{"compound": "Heusler VNi2Sn", "expt.": "a = 6.04 Å (L2_1)", "method": "PBE", "cell parameter a [Å]": 6.046, "mass density [g/cm³]": 8.625, "mean nearest-neighbor separation [Å]": 2.618, "Ni–neighbour distance averaged over the 8 closest atoms [Å]": 2.618}
{"compound": "gallium aluminum arsenide (Ga4Al3As7)", "space_group": "Cm, #8", "method": "r2SCAN", "cell parameter a [Å]": 6.947, "lattice constant b [Å]": 4.010, "unit-cell parameter c [Å]": 23.03}
{"compound": "BaMg2Tl intermetallic", "space_group": "Fm-3m, #225", "system": "Sn at the Tl position (Sn_Tl), 1 in every 8 substituted", "method": "r2SCAN", "cell parameter a [Å]": 7.703, "mean dopant–neighbour distance over the 8 closest atoms [Å]": 3.364, "ΔV/V (per-atom volumes) [%]": -0.433}
{"compound": "PbSbO2Cl", "space_group": "Cmcm", "expt.": "a = 5.603, b = 12.245, c = 5.448 Å (on the paper's own axes), density = 7.02 g/cm³ (nadorite)", "method": "PBE", "cell parameter a [Å]": 5.690, "lattice constant b [Å]": 12.56, "unit-cell parameter c [Å]": 5.516, "mass density [g/cm³]": 6.678, "mean nearest-neighbor separation [Å]": 2.422, "shortest interatomic distance [Å]": 2.131}
{"compound": "cobalt nickel silicide (CoNiSi2)", "space_group": "Pmc21, #26", "system": "As at the Si position (As_Si) (next to 4 Co, 2 Ni and 2 Si), 1 in every 16 substituted", "method": "r2SCAN", "cell parameter a [Å]": 3.185, "lattice constant b [Å]": 5.737, "unit-cell parameter c [Å]": 5.157, "mean dopant–neighbour distance over the 8 closest atoms [Å]": 2.431, "ΔV/V (per-atom volumes) [%]": 0.824}
{"compound": "rammelsbergite (NiAs2)", "expt.": "a = 4.758, b = 5.795, c = 3.545 Å (powder, on the paper's own axes), density = 6.97 g/cm³ (rammelsbergite, specific gravity of mineral)", "method": "LDA", "cell parameter a [Å]": 4.661, "lattice constant b [Å]": 5.701, "unit-cell parameter c [Å]": 3.518, "mass density [g/cm³]": 7.408, "mean nearest-neighbor separation [Å]": 2.307, "shortest interatomic distance [Å]": 2.307}
{"compound": "Na2Mg2SbAs", "space_group": "Pmma, #51", "system": "Te at the Sb position (Te_Sb), 1 in every 4 substituted", "method": "PBEsol", "cell parameter a [Å]": 6.374, "lattice constant b [Å]": 6.371, "unit-cell parameter c [Å]": 7.388, "mean dopant–neighbour distance over the 9 closest atoms [Å]": 3.182, "ΔV/V (per-atom volumes) [%]": 0.540}
{"compound": "FePtNi6 intermetallic", "space_group": "P4/mmm, #123", "method": "PBEsol", "cell parameter a [Å]": 3.549, "unit-cell parameter c [Å]": 7.076}
{"compound": "scandium gallium aluminum nitride (ScGaAlN3)", "space_group": "P3m1, #156", "system": "S at the N position (S_N) (site 1 of 6), 16.7% S substitution", "method": "PBE", "cell parameter a [Å]": 3.357, "unit-cell parameter c [Å]": 16.84, "mean dopant–neighbour distance over the 4 closest atoms [Å]": 2.382, "ΔV/V (per-atom volumes) [%]": 11.06}
{"compound": "scandium yttrium aluminum nitride (Sc2YAlN4)", "space_group": "Pmmm, #47", "method": "PBEsol", "cell parameter a [Å]": 3.137, "lattice constant b [Å]": 4.594, "unit-cell parameter c [Å]": 6.293, "mass density [g/cm³]": 4.795, "mean nearest-neighbor separation [Å]": 2.173, "Al–neighbour distance averaged over the 6 closest atoms [Å]": 2.165}
{"compound": "ordered Ge0.625Si0.375", "space_group": "P3m1, #156", "system": "Sb at the Ge position (Sb_Ge) (site 4 of 10), 10% Sb substitution", "method": "r2SCAN", "cell parameter a [Å]": 3.962, "unit-cell parameter c [Å]": 26.50, "mean dopant–neighbour distance over the 4 closest atoms [Å]": 2.631, "ΔV/V (per-atom volumes) [%]": 3.879}
{"compound": "sodium samarium sulfide (NaSmS2)", "space_group": "R-3m, #166", "expt.": "a = 4.056, c = 19.87 Å (α-NaFeO2 type, X-ray diffraction)", "method": "LDA", "cell parameter a [Å]": 3.996, "unit-cell parameter c [Å]": 19.13, "mass density [g/cm³]": 4.473, "mean nearest-neighbor separation [Å]": 2.774, "shortest interatomic distance [Å]": 2.743}